Computed values

| formula | symmetry | case | method | remark | result | observed |
|---|---|---|---|---|---|---|
| In2GaSe3 | No. 8 | nanosheet, 2 layers | PBE+D3(BJ) | - | mean distance to the nearest neighbour 2.580 Å; height between the outermost atoms 13.61 Å; mean spacing of the layers 8.230 Å | - |
| ordered Zr0.5Ti0.5N | No. 166 | - | DFT (r2SCAN) | - | volume 10.8 Å³/atom | - |
| CrVO4-type PVO4 | - | - | DFT (PBE) | not the ground state | largest spin moment on one atom 1.832 μB | ordered moment = 0.8 μB (for V, at 2 K, by neutron diffraction, on a powder) |
| (110) B1 lithium chloride surface | - | 9.0 Å film | hybrid DFT (HSE06) | - | theoretical smallest direct gap 6.147 eV | bulk LiCl (rock salt, Fm-3m): band gap = 9.4 eV (mostly low-temperature values) |